- InAlN2 (P3m1), at 4 GPa: PBEsol+D3 volume per atom 12.5 A^3/atom
- B2 strontium telluride: evGW@r²SCAN calculated energy band gap 1.79 eV; vs experiment: SrTe (Fm-3m): smallest direct gap 3.6 eV (optical spectroscopy)
- ThCr2Si2-type LaCo2P2 (I4/mmm): MACE-MPA-0 (machine-learned potential) (remark: without LO-TO splitting) highest phonon wavenumber at q = 0 (without LO–TO splitting) 351 cm^-1; vs experiment: highest zone-centre phonon 347.6 cm⁻¹ (single crystal, Raman)
- AgGaSnO4 (I-4, No. 82): rVV10 enthalpy of formation -1.31 eV per atom
- alpha-Sr2VO4 (I4/mmm, No. 139), +3% biaxial strain parallel to (001): DFT-PBEsol magnetic moment per atom 0.12 μ_B/atom
- Li2MgCdBiSb (Pmm2, No. 25): mTASK calculated smallest direct gap 1.542 eV
- YAu2Si2 (I4/mmm, No. 139): DFT-r2SCAN mass per unit volume 9.750 g/cm^3, average nearest-neighbour interatomic distance 2.576 angstrom, a 4.245 angstrom, lattice constant c 10.19 angstrom, average of the 4 shortest interatomic distances from the Au site 2.544 angstrom; vs experiment: a = 4.23, c = 10.18 Å (ThCr2Si2 type, X-ray powder diffraction)
- Ti3MoIr2 (Cmmm, No. 65): HISS D(E) averaged from about 0.2 eV below to about 0.2 eV above E_F 0.116 states/eV per atom
- MnIn2S2Se2 (P1, No. 1): TASK magnetic moment per atom 0.71 μ_B/atom
- Ti2Co (I4/mmm, No. 139), at a pressure of 2 GPa: DFT-PBEsol volume per atom 13.6 A^3/atom; vs experiment: Ti2Co (Fd-3m) at ambient pressure: volume 12.70 Å³/atom (diffraction)
- Ba4Si2Se7S (Pm, No. 6): DFT-HSE06 calculated energy band gap 3.34 eV
- TaB2 (tantalum diboride) (P63/mmc, No. 194): DFT-HSE06 bulk modulus B_0 302 GPa; vs experiment: TaB2 (AlB2-type hexagonal, P6/mmm): bulk modulus 336.3 GPa (powder, equation of state from high-pressure X-ray diffraction)